First-principles data

Calculations on FrPH (space group P1) with r2SCAN+rVV10 yield a volume of 32.8 Å³/atom. With r2SCAN, we obtain for Rb₂ScPuO₆ (space group Fm3̄m) a volume of 14.4 Å³/atom. With r2SCAN+U, we obtain for Na2NpVO6 (space group C2/m) a volume of 12.1 Å³/atom. In experiments on Ti2Sn (P63/mmc), the volume is 17.81 Å³/atom (diffraction). With r2SCAN, we obtain for Ti₂Sn (space group P6₃/mmc) a volume of 18.2 Å³/atom. With r2SCAN, we obtain for UTeO₆ (space group P2₁/c) a volume of 14.7 Å³/atom. With r2SCAN+U, we obtain for YbU(BO3)2 (space group R-3) a volume of 12.5 Å³/atom. Calculations on MgICl (space group C2/m) with r2SCAN+rVV10 yield a volume of 28.4 Å³/atom. With r2SCAN, we obtain for Ti₃GeN (space group Cmcm) a volume of 13.4 Å³/atom.